First-principles data

Compound & Symmetry & System & Method & Remark & ω_max(Γ) [cm⁻¹] & lab value \\
\hline
Ga5In3N8 & P3m1 & - & GFN1-xTB (tight binding) & without LO-TO splitting & 505 & - \\
O4RuV & Cmmm & cell parameters taken from TaRuO4 & GGA-PBEsol & doubtful; without LO-TO splitting & 554 & - \\
MgO4S & I-4 & - & SevenNet-0 (machine-learned potential) & without LO-TO splitting & 1091 & MgO4S (Pnma): highest zone-centre phonon = 1256 cm⁻¹ (powder, Raman spectroscopy) \\
HSY & P63/mmc & - & HSE06 hybrid DFT & without LO-TO splitting & 1212 & - \\
BS3Y & C2/m & under biaxial strain of +2.25% in the (001) plane & r2SCAN meta-GGA & without LO-TO splitting & 659 & - \\
C4Hf3Ta & P4/mmm & - & PET-MAD-S 1.6 (machine-learned potential) & without LO-TO splitting & 628 & - \\
N3RuTiW & P-6 & - & MACE-MPA-0 (machine-learned potential) & without LO-TO splitting & 427 & - \\
FeKLu2S6 & R-3 & - & GGA-PBEsol & without LO-TO splitting & 349 & - \\
Cd5Hg3S5Se3 & P3m1 & cell parameters taken from Hg3Zn5S5Se3 & PET-MAD-S 1.6 (machine-learned potential) & without LO-TO splitting & 349 & - \\
AgY4Zn & P4/mmm & - & GGA-PBEsol & without LO-TO splitting & 145 & - \\
monoclinic Ag2CO3 & - & under biaxial strain of +1.5% in the (010) plane & PET-OMat-S+D3(BJ) (machine-learned potential) & without LO-TO splitting & 1479 & - \\
As3P & P-1 & - & rVV10 & without LO-TO splitting & 323 & - \\
Sc6Bi2PS3 & C2/m & - & GGA-PBEsol & without LO-TO splitting & 319 & - \\
Ag2InSb & Pmmm & - & GGA-PBEsol & without LO-TO splitting & 148 & - \\
BeCd3S3Te & R3m & - & GAM & without LO-TO splitting & 412 & - \\
Pt3RhCu2Al6 & I4mm & +2% biaxial strain in the (001) plane & GGA-PBEsol & without LO-TO splitting & 345 & - \\